Calculated properties

At the r2SCAN+rVV10 level, Nb2CSe2 [R-3m] shows a calculated bandgap energy of 0.0 eV. According to r2SCAN+rVV10, the (10-14) surface of SrCa2Cd2S5 [R3m] has a surface formation energy of 0.9 J m-2. At the r2SCAN level, Mn3Pt [P-4m2] shows a shear modulus of 62 GPa and a Young modulus of 159 GPa. According to r2SCAN, intermetallic Li<sub>2</sub>PdSn [No. 216] has a shear modulus of 30 GPa and a Young modulus of 80 GPa. According to r2SCAN, HfTi2C2 [P-3m1] has a shear modulus of 65 GPa and a Young modulus of 171 GPa. According to r2SCAN, the (001) surface plane of CsBa<sub>7</sub>Ni<sub>9</sub>Ru<sub>3</sub>Zn<sub>4</sub>GeAs<sub>15</sub> [No. 25] (slab: large) has a *CO adsorption energy ΔE from r2SCAN of -0.24 eV. At the r2SCAN level, the (001) surface of BaAl2C2 [I4/mcm] (remark: may be polar) shows a surface formation energy of 1.0 J m-2. According to r2SCAN, intermetallic V<sub>4</sub>Mn<sub>5</sub>Al [No. 83] has an average energy of a set of vacancies of 2.45 eV. At the r2SCAN level, the (110) surface plane of Co<sub>2</sub>CrGe Heusler alloy shows a surface formation energy of 2.2 J m-2. According to PBEsol, the (013) surface plane of scandium tungsten boride (ScW<sub>3</sub>B<sub>4</sub>) [No. 38] has a surface formation energy of 3.1 J m-2. According to HSE06, hafnium tantalum nitride (HfTaN<sub>3</sub>) [No. 62] has a calculated bandgap energy of 0.0 eV. At the r2SCAN+rVV10 level, NaPb14GdS16 [Fmm2] (remark: the magnetic order is undecided) shows a total magnetic moment per atom of 0.2 Bohr magnetons per atom. According to r2SCAN, Rb2Ag2HfTe4 [P42/mcm] has a volume per atom of 36 Å³/atom. At the r2SCAN level, the (01-15) surface plane of platinum gallium silicide (PtGaSi) [No. 166] (remark: perhaps lowered by a distortion) shows a surface formation energy of 1.1 J m-2. According to RPA, on RPBE's structures, the (111) surface of NiB [Cmcm] (sites: 1) has a ΔE_H* (RPA) of -0.28 eV, an E<sub>ads</sub>^RPA(CO) of -0.72 eV and an E<sub>ads</sub>(H) − E<sub>ads</sub>(CO) (RPA) of 0.44 eV. At the r2SCAN level, the (20-1) surface plane of vanadium sulfide (V<sub>7</sub>S<sub>8</sub>) [No. 12] (remark: on the first side of (20−1), next to V) shows an E<sub>ads</sub>(dissociated N<sub>2</sub>, adjacent fragments, r2SCAN) of -1.50 eV. According to HSE06, rock-salt ZnO [Fm-3m] has a volume per atom of 10 Å³/atom. When ZnO (P63mc) is measured, the volume is 11.90 Å³/atom (298 K, diffraction). According to HSE06, lanthanum iridium oxide (La<sub>2</sub>IrO<sub>6</sub>) [No. 19] has a calculated minimum direct band gap of 2.17 eV. According to r2SCAN+rVV10, IrP<sub>2</sub>O<sub>6</sub> [No. 15] has a formation energy per atom of -1.8 eV per atom. According to PBEsol, wadeite-type K<sub>2</sub>HfSi<sub>3</sub>O<sub>9</sub> has a total magnetic moment per atom of 0.0 Bohr magnetons per atom. According to PBEsol, Ca2Pd2Sb [Immm] has a total magnetic moment per atom of 0.0 Bohr magnetons per atom. According to r2SCAN, La2CuNbO6 [P21/c] has a total magnetic moment per atom of 0.0 Bohr magnetons per atom. At the r2SCAN level, NaSnSb2 [I-42d] shows a volume per atom of 31 Å³/atom. At the an independent-particle absorption spectrum (r2SCAN+rVV10, shifted to HSE06's gap) level, strontium lead telluride (SrPbTe<sub>2</sub>) [No. 141] (gap: HSE06, wavelength: 589, thickness: 500) shows a calculated blueshift of the optical absorption onset from the electronic band gap of 0.03 eV, a refractive index n (λ = 589 nm) of 5.23 and a double refraction for 589 nm light of 2.312.